Computed values

trigonal Cu3Rh4Ge2 in No. 164 / LDA (remark: doubtful: it includes the strain energy of another functional's geometry) / formation energy: -0.27 eV per atom
KNaSr2Br6 in R3 / PBEsol / elastic constant C13: 14.79 GPa / elastic constant C33: 22.68 GPa / elastic constant C44: 7.88 GPa / Poisson's ratio (Hill average): 0.353 / longitudinal speed of sound in a polycrystal: 2.824 km/s / transverse speed of sound in a polycrystal: 1.347 km/s
monoclinic Zr3TiSe2Te6 in No. 10, (001)-plane biaxial strain: +2%, cell clamped out of plane / r2SCAN+D3(BJ) / calculated band gap: 0.00 eV
CoPt in Pmma / PET-OMat-S (machine-learned potential) (remark: not the ground state) / formation energy: -0.09 eV per atom [experiment: CoPt (P4/mmm): formation enthalpy = -25 kJ/mol (thermochemical compilation)]
tetragonal RbPN2 in No. 140 / LDA / hole mass (harmonic mean over directions): 1.456 m_e / energy of mixing from RbN3 and RbP3 in the I4/mcm structure: 195.3 meV/atom
tetragonal MnFe2Pd3 in No. 123 / PET-OMat-S (machine-learned potential) (remark: not the ground state) / shear modulus (Hill average): 62.81 GPa / Young's modulus (Hill average): 160.9 GPa / elastic constant C11: 221.7 GPa / elastic constant C12: 39.19 GPa / elastic constant C13: 100.9 GPa / elastic constant C33: 179.0 GPa
trigonal TaTi2SiC4 in No. 156, uniaxial [0001] strain of -0.8% / HSE06 / lowest optical phonon at the zone centre (negative if imaginary): 84.48 cm⁻¹
monoclinic SiSbTe3 in No. 11 / SCAN (remark: doubtful) / density of states within about 0.2 eV of the Fermi level: 0.443 states/eV per atom
monoclinic Cs2PbBr4 in No. 12, -1% (010) biaxial strain / DD-RSH-CAM / calculated band gap: 4.86 eV
tetragonal YRu2P2 in No. 139, +1.12% [100]/[001] shear strain / r2SCAN-L / density of states within about 0.2 eV of the Fermi level: 0.382 states/eV per atom
trigonal In2AlAsSb2 in No. 156 / HSE06 / calculated band gap: 0.21 eV
tetragonal Pb3ZnS4 in No. 123, using the Pb3SnS4 cell parameters / r²SCAN (remark: without LO-TO splitting) / highest zone-center phonon frequency: 317 cm⁻¹
trigonal TiWSe2Te2 in No. 156, using the NbWSe2Te2 cell parameters / rVV10 (remark: without LO-TO splitting) / highest zone-center phonon frequency: 301 cm⁻¹
cubic ZrNiCuAl in No. 216, +0.75% (001) biaxial strain / rev-vdW-DF2 / density of states within about 0.2 eV of the Fermi level: 0.454 states/eV per atom / mean Fermi velocity: 3.725 10⁵ m/s / energy relative to the unstrained cell: 0.705 meV/atom / mean in-plane stress, positive in tension: 1.159 GPa
HfTaN in P3m1 / r²SCAN (remark: without LO-TO splitting) / highest zone-center phonon frequency: 531 cm⁻¹
rhombohedral NiSnF6 in No. 148, 10 GPa / LDA+U / net magnetic moment: 0.25 μB per atom